Computed values

Formula & Space group & System & Method & Remark & Result & lab value \\
\hline
CeP & Fm-3m & - & DFT (PBE) & - & magnetic moment 0.3 Bohr magnetons per atom & - \\
NiSiP$_{4}$ & P2$_{1}$/c & - & DFT (r2SCAN) & - & mass density 4.01 g/cc; cohesive energy of the solid 4.10 eV per atom; electronic density of states at the Fermi level N(E$_{F}$) 0.122 per eV per atom & - \\
K3Cr4O12 & R3 & - & r²SCAN+U & - & mass density 2.86 g/cc; formation energy with respect to competing phases 43 meV/atom & - \\
Ni$_{8}$Zn$_{2}$Al$_{3}$Si$_{3}$ & R3 & - & DFT (PBE) & - & mass density 6.64 g/cc; formation energy with respect to competing phases 4 meV/atom; cohesive energy of the solid 4.54 eV per atom; electronic density of states at the Fermi level N(E$_{F}$) 0.16 per eV per atom & - \\
lead carbodiimide (PbCN$_{2}$) & Pnma & - & r²SCAN+rVV10 & the crystal is unstable & energy released on O$_{2}$ uptake 5.28 eV per molecule & - \\
PtAs$_{2}$O$_{6}$ & P-31m & - & DFT (r2SCAN) & - & magnetic moment 0.0 Bohr magnetons per atom & - \\
Ag2S4O13 & C2 & - & hybrid DFT (HSE06) & - & calculated smallest valence-to-conduction band separation at the same k-point 5.38 eV & - \\
SrHgSbF & P4/nmm & - & DFT (r2SCAN) & - & magnetic moment 0.0 Bohr magnetons per atom & - \\
Cu$_{2}$NiO$_{4}$ & R3m & - & DFT (r2SCAN) & - & magnetic moment 0.0 Bohr magnetons per atom & - \\
calcium ferrate(IV) (CaFeO$_{3}$) & Im-3 & - & DFT (r2SCAN) & the magnetic order is undecided & site magnetic moment (max.) 3.09 Bohr magnetons; saturation magnetization 0.84 T; abs((N_↑ − N_↓)/(N_↑ + N_↓)) at E$_{F}$ 7 %; E(lowest non-FM order) − E(FM) 1 meV per magnetic atom & CaFeO3 (Pnma): ordered moment = 3.5 μB (for Fe, the larger of two Fe moments, in a spiral model, at 15 K, by neutron diffraction, on a powder) \\
CrMnPt$_{2}$ & I4/mmm & - & DFT (PBE) & - & magnetic moment 0.0 Bohr magnetons per atom & - \\
Tl$_{4}$(CO$_{3}$)ICl & Pmm2 & - & r²SCAN+rVV10 & - & volume 24 Å³/atom & - \\
sodium bisulphate (NaHSO$_{4}$) & P1 & - & DD-r²SCANH & - & calculated band gap E$_{g}$ 10.5 eV & - \\
CuAuI$_{2}$ & P3$_{1}$21 & - & DFT (r2SCAN) & - & formation enthalpy -0.1 eV per atom & - \\
Na$_{11}$HgMo$_{4}$F$_{22}$ & P1 & - & r²SCAN+U & - & volume 15 Å³/atom & - \\
Ba$_{3}$La$_{2}$As$_{4}$ & Cmcm & NSP calculation & r²SCAN+rVV10 & - & mass density 5.61 g/cc; cohesive energy of the solid 4.49 eV per atom & - \\